Crystal	Symmetry	System	experiment	Functional	Remark	Result
orthorhombic Mn$_2$Fe$_5$Co	Imm2	-	-	MEAM (force field)	-	lowest optical phonon frequency at Γ (imaginary shown as negative) 82.64 cm^-1
tetragonal ordered Hg$_{0.25}$Zn$_{0.75}$Se	P$\bar{4}$m2	-	-	PBEsol	-	bulk elastic modulus 62 GPa
orthorhombic ordered CdS$_{0.75}$Se$_{0.25}$	Pmc2$_1$	-	-	PBEsol+D3(BJ)	doubtful: it includes the strain energy of another functional's geometry	energy relative to the ordered Pmn21 structure 0.229 meV per atom
Y2CoNi4Si3	P-4m2	at 6 GPa	-	PBEsol	-	volume change -3.611 %
orthorhombic SeO$_2$	P2$_1$2$_1$2$_1$	-	SeO2 (P42/mbc): volume = 14.65 Å³/atom (173 K, diffraction)	r2SCAN+D3(BJ)	-	atomic volume 14 Å³/atom
TlRhCrO6	P312	-	-	PBEsol	-	calculated electronic band gap 0.0 eV
trigonal Cr$_2$AsTe$_6$	P$\bar{3}$1m	-	-	PBEsol	-	net spin moment 0.5 Bohr magnetons per atom
CrNi6Ge	P4/mmm	-	-	r2SCAN	doubtful: it includes the strain energy of another functional's geometry	enthalpy of formation -0.1 eV/atom
hexagonal ScCuGe	P6$_3$/mmc	-	-	PET-OMat-S (machine-learned potential)	-	enthalpy of formation -0.6 eV/atom
cubic Cu$_6$SiO$_8$	F$\bar{4}$3m	-	-	LDA	-	net spin moment 0.0 Bohr magnetons per atom
tetragonal Mn$_5$Ga$_2$Al	I4/mmm	-	-	PBEsol	not the ground state; without LO-TO splitting	maximum zone-center phonon frequency (no LO-TO splitting) 380 cm^-1
InB7P6As2	P3m1	+0.8% biaxial strain in the (0001) plane	-	rev-vdW-DF2	-	atomic volume 14 Å³/atom
Fe2CoMn3	P2/m	-	-	PET-OMat-S (machine-learned potential)	not the ground state	atomic volume 11 Å³/atom
tetragonal FePd$_2$Au	P4/mmm	magnetic configuration: parallel	-	PBEsol	-	atomic volume 14 Å³/atom
tetragonal Al$_2$SbBi	P$\bar{4}$m2	-	-	PBEsol	-	elastic tensor component C$_{33}$ 71.92 GPa; elastic tensor component C$_{44}$ 33.00 GPa; Poisson's ratio (Voigt–Reuss–Hill average) 0.274; isotropic aggregate V$_P$ 3.983 km s⁻¹; aggregate shear-wave velocity V$_S$ 2.223 km s⁻¹; Debye temperature Θ$_D$ from the average sound velocity 235.6 K
orthorhombic TaAg$_2$	Immm	-	-	LAK	-	Fermi-surface average of v$_F$ 5.676 10⁵ m/s
tetragonal Pu$_2$Pt$_2$Ge	P4/mbm	-	-	PBEsol	not the ground state	atomic volume 20 Å³/atom
trigonal CaPdPO$_6$	P312	-	-	r2SCAN	-	atomic volume 11 Å³/atom
Hf6NO	R-3	-	-	HSE06	-	enthalpy of formation -1.2 eV/atom
tetragonal TaP	I4$_1$md	+3% (100) biaxial strain	unstrained TaP (I41md): band gap = 0 eV (metallic, no gap)	HSE06	-	calculated electronic band gap 0.0 eV
monoclinic ordered ZnSiAs$_{1.5}$Sb$_{0.5}$	C2	-	-	r2SCAN	-	bulk elastic modulus 71 GPa
monoclinic AlBiO$_3$	C2/m	-	-	LDA	-	hole eff. mass (directional harmonic avg.) 1.814 mₑ
orthorhombic BeZn$_2$SeTe$_2$	Imm2	-	-	mBJ	-	calculated electronic band gap 2.5 eV
tetragonal TiNbMo$_6$	P4/mmm	-	-	PBEsol	-	atomic volume 16 Å³/atom